crystal  space group  case  expt.  functional  remark  result
monoclinic iridium platinum silicide IrPtSi2  No. 11  -  -  PBEsol  -  cell length a 5.420 angstrom; lattice constant b 3.550 angstrom; unit-cell parameter c 6.035 angstrom; crystallographic density Dx 12.68 g/cc; average nearest-neighbour interatomic distance 2.408 angstrom; β (conventional cell) 90.63 degrees
orthorhombic Hf3GeO8  No. 65  pressure: 6 GPa  -  r2SCAN  -  cell length a 6.996 angstrom; lattice constant b 9.884 angstrom; unit-cell parameter c 3.484 angstrom; crystallographic density Dx 10.15 g/cc; average nearest-neighbour interatomic distance 2.104 angstrom; min. O–1NN distance 2.076 angstrom
monoclinic S (sulfur)  No. 12  -  -  PBE  doubtful  cell length a 7.076 angstrom; unit-cell parameter c 4.801 angstrom; S-site bond length averaged over the 6 nearest neighbours 2.790 angstrom
Li2CdZnP2  R3m  -2% biaxial strain in the (0001) plane  -  PBEsol  -  cell length a 4.061 angstrom; unit-cell parameter c 20.55 angstrom; crystallographic density Dx 4.303 g/cc; average nearest-neighbour interatomic distance 2.480 angstrom; min. P–1NN distance 2.441 angstrom; longest P bond length in the first coordination shell 2.706 angstrom
monoclinic tantalum ruthenium oxide TaRuO4  No. 14  -  -  PBEsol  -  cell length a 4.929 angstrom; lattice constant b 4.936 angstrom; unit-cell parameter c 4.964 angstrom; crystallographic density Dx 9.517 g/cc; average nearest-neighbour interatomic distance 2.012 angstrom; β (conventional cell) 90.80 degrees
tetragonal Sb2TaOsO8  No. 82  -  -  PBE  -  cell length a 5.267 angstrom; unit-cell parameter c 11.24 angstrom; crystallographic density Dx 7.907 g/cc; average nearest-neighbour interatomic distance 1.969 angstrom
monoclinic Fe2Co2BC  No. 6  +1.5% [100] uniaxial strain  -  PBEsol  -  cell length a 4.421 angstrom; lattice constant b 2.827 angstrom; unit-cell parameter c 4.436 angstrom; crystallographic density Dx 7.561 g/cc; average nearest-neighbour interatomic distance 1.889 angstrom; min. C–1NN distance 1.865 angstrom
trigonal copper indium aluminum selenide Cu2InAlSe4  No. 164  +0.75% [11-20] uniaxial strain  -  PBE  -  cell length a 3.951 angstrom; unit-cell parameter c 14.75 angstrom; crystallographic density Dx 4.843 g/cc; average nearest-neighbour interatomic distance 2.376 angstrom; min. Al–1NN distance 2.624 angstrom; longest Al bond length in the first coordination shell 2.642 angstrom
orthorhombic strontium manganese oxide Sr2Mn2O5  No. 55  in the ferromagnetic phase  Sr2Mn2O5 (Pbam): a = 5.523, b = 10.761, c = 3.811 Å (diffraction, on the paper's own axes)  PBEsol  -  cell length a 5.488 angstrom; lattice constant b 10.80 angstrom; unit-cell parameter c 3.773 angstrom; crystallographic density Dx 5.420 g/cc; average nearest-neighbour interatomic distance 2.053 angstrom
hexagonal iron tin arsenide Fe6SnAs  No. 187  -  -  PBE  -  cell length a 5.346 angstrom; unit-cell parameter c 4.288 angstrom; crystallographic density Dx 8.272 g/cc; average nearest-neighbour interatomic distance 2.544 angstrom; min. Fe–1NN distance 2.449 angstrom; longest Fe bond length in the first coordination shell 2.898 angstrom
luzonite Ga3AlAs4  P-43m  -  -  r2SCAN  -  cell length a 5.680 angstrom; crystallographic density Dx 4.854 g/cc; average nearest-neighbour interatomic distance 2.457 angstrom; min. Ga–1NN distance 2.461 angstrom; longest Ga bond length in the first coordination shell 2.461 angstrom
rhombohedral indium gallium aluminum oxide In2GaAlO6  No. 146  -  -  PBEsol  -  cell length a 5.232 angstrom; unit-cell parameter c 13.75 angstrom; crystallographic density Dx 6.454 g/cc; average nearest-neighbour interatomic distance 1.976 angstrom
InGaN2  Cm  -1.5% biaxial strain in the (010) plane  -  PBEsol  -  cell length a 12.18 angstrom; lattice constant b 3.389 angstrom; unit-cell parameter c 7.888 angstrom; crystallographic density Dx 6.736 g/cc; average nearest-neighbour interatomic distance 1.984 angstrom; min. N–1NN distance 1.921 angstrom
TiO2-II  Pbcn  at 6 GPa  TiO2 (Pbcn): a = 4.531, b = 5.501, c = 4.906 Å (powder, on the paper's own axes); TiO2 (srilankite, Pbcn) at ambient pressure: density 4.37 g/cm³  r2SCAN  -  cell length a 4.512 angstrom; lattice constant b 5.458 angstrom; unit-cell parameter c 4.858 angstrom; crystallographic density Dx 4.434 g/cc; average nearest-neighbour interatomic distance 1.860 angstrom
monoclinic intermetallic MnFe2Co  No. 10  (001) plane strained biaxially by +1%  -  PBE  -  cell length a 2.484 angstrom; lattice constant b 4.041 angstrom; unit-cell parameter c 4.662 angstrom; crystallographic density Dx 8.125 g/cc; average nearest-neighbour interatomic distance 2.434 angstrom; min. Fe–1NN distance 2.425 angstrom
trigonal GeBi4Te7  No. 164  -1.5% [0001] uniaxial strain  unstrained GeBi4Te7 (GeSb4Te7 type, trigonal, P-3m1): a = 4.36 Å; unstrained GeBi4Te7 (trigonal, P-3m1): density 7.638 g/cm³ (calculated from X-ray cell)  rev-vdW-DF2  -  cell length a 4.403 angstrom; unit-cell parameter c 23.69 angstrom; crystallographic density Dx 7.523 g/cc; average nearest-neighbour interatomic distance 3.077 angstrom; min. Ge–1NN distance 3.019 angstrom; longest Ge bond length in the first coordination shell 3.019 angstrom
monoclinic GeCSi6  No. 8  (100) plane strained biaxially by -2.4%  -  r2SCAN  -  cell length a 13.00 angstrom; lattice constant b 3.574 angstrom; unit-cell parameter c 6.032 angstrom; crystallographic density Dx 3.014 g/cc; average nearest-neighbour interatomic distance 2.122 angstrom; min. Si–1NN distance 1.919 angstrom
HfNiSi2  Pmn21  +0.75% biaxial strain in the (001) plane  -  PBEsol  -  cell length a 3.859 angstrom; lattice constant b 5.658 angstrom; unit-cell parameter c 5.098 angstrom; crystallographic density Dx 8.753 g/cc; average nearest-neighbour interatomic distance 2.446 angstrom; min. Ni–1NN distance 2.364 angstrom
orthorhombic MoNBr  No. 65  pressure: 6 GPa  -  PBE  -  cell length a 6.570 angstrom; lattice constant b 9.347 angstrom; unit-cell parameter c 3.086 angstrom; crystallographic density Dx 6.654 g/cc; average nearest-neighbour interatomic distance 2.174 angstrom
monoclinic Si8C3Ge5  No. 6  pressure: 4 GPa  -  r2SCAN  -  cell length a 5.910 angstrom; lattice constant b 3.617 angstrom; unit-cell parameter c 12.42 angstrom; crystallographic density Dx 3.901 g/cc; average nearest-neighbour interatomic distance 2.094 angstrom; min. C–1NN distance 1.889 angstrom
orthorhombic tungsten molybdenum oxide W2MoO9  No. 65  (010) plane strained biaxially by +1%  -  PBE  -  cell length a 7.520 angstrom; lattice constant b 12.83 angstrom; unit-cell parameter c 3.861 angstrom; crystallographic density Dx 5.418 g/cc; average nearest-neighbour interatomic distance 1.920 angstrom; min. W–1NN distance 1.914 angstrom
tetragonal intermetallic Gd2FeGa8  No. 123  -  -  PBE+U  -  cell length a 4.264 angstrom; unit-cell parameter c 11.28 angstrom
NdFe2Hg4  Pmn21  -  -  PBE  -  cell length a 4.787 angstrom; lattice constant b 18.51 angstrom; unit-cell parameter c 6.828 angstrom
orthorhombic Ni2GeSi  No. 26  (001) plane strained biaxially by +2.4%  -  PBEsol  -  cell length a 3.510 angstrom; lattice constant b 5.763 angstrom; unit-cell parameter c 5.078 angstrom; crystallographic density Dx 7.052 g/cc; average nearest-neighbour interatomic distance 2.304 angstrom; min. Ni–1NN distance 2.280 angstrom